First-principles data

At the r²SCAN level, monoclinic Ca8Pt2Si [Cm] shows an atomic volume of 30.1 Å³/atom.
According to r²SCAN+rVV10, SrLa2Se4 [Fd-3m] has an atomic volume of 35.7 Å³/atom.
According to r²SCAN+rVV10, orthorhombic Cs2LiAlBi2 [Ibam] has an atomic volume of 36.1 Å³/atom.
At the r²SCAN level, rhombohedral CaCoGa2 [R-3m] shows an atomic volume of 18.9 Å³/atom.
At the r²SCAN level, Pm(BH4)3 [Fm-3c] shows an atomic volume of 11.3 Å³/atom.
According to r²SCAN, tetragonal CoMn2N2 [I4/mmm] has an atomic volume of 10.0 Å³/atom.
According to r²SCAN, triclinic Ag9AlS6 [P1] has an atomic volume of 19.6 Å³/atom.
According to r²SCAN, trigonal MgMnPtO6 [P-31c] has an atomic volume of 9.8 Å³/atom.
At the r²SCAN+rVV10 level, Rb2LiGdI6 [Fm-3m] shows an atomic volume of 41.5 Å³/atom.
At the r²SCAN level, BaAu2Ga2 [P4/nmm] shows an atomic volume of 22.9 Å³/atom.
At the r²SCAN level, monoclinic Hf2Ti3In2 [C2/m] shows an atomic volume of 20.0 Å³/atom.
At the r²SCAN level, monoclinic Ta2RhPt6 [C2/m] shows an atomic volume of 15.5 Å³/atom.
At the r²SCAN+rVV10 level, monoclinic C2H6Br2SSe [P21/c] shows an atomic volume of 14.8 Å³/atom. In the lab, it shows a volume of 14.88 Å³/atom (100 K, diffraction).
At the r²SCAN level, tetragonal Ti8FeAu3 [P4/mmm] shows an atomic volume of 16.2 Å³/atom.
According to r²SCAN+rVV10, cubic KIrCl6 [F-43m] has an atomic volume of 27.1 Å³/atom.
According to r²SCAN, cubic Ba12SrAg6 [Im-3] has an atomic volume of 48.3 Å³/atom.
At the r²SCAN level, monoclinic CeClF3 [C2/m] shows an atomic volume of 17.7 Å³/atom.
According to r²SCAN+rVV10, orthorhombic AuPClF3 [Pnma] has an atomic volume of 17.9 Å³/atom. In experiments on it, the volume is 19.26 Å³/atom (diffraction).
At the r²SCAN level, tetragonal ScTi2SnC [P4/mmm] shows an atomic volume of 16.3 Å³/atom.
According to r²SCAN, triclinic MgAl2B28 [P1] has an atomic volume of 7.8 Å³/atom.
According to r²SCAN, rhombohedral YZrZn17 [R3m] has an atomic volume of 15.1 Å³/atom.
At the r²SCAN+rVV10 level, rhombohedral Na2LiLaBr6 [R3] shows an atomic volume of 29.9 Å³/atom.
At the r²SCAN level, orthorhombic Rh5Zn6 [Immm] shows an atomic volume of 14.1 Å³/atom.
According to r²SCAN, cubic LaMn4P12 [Im-3] has an atomic volume of 14.9 Å³/atom.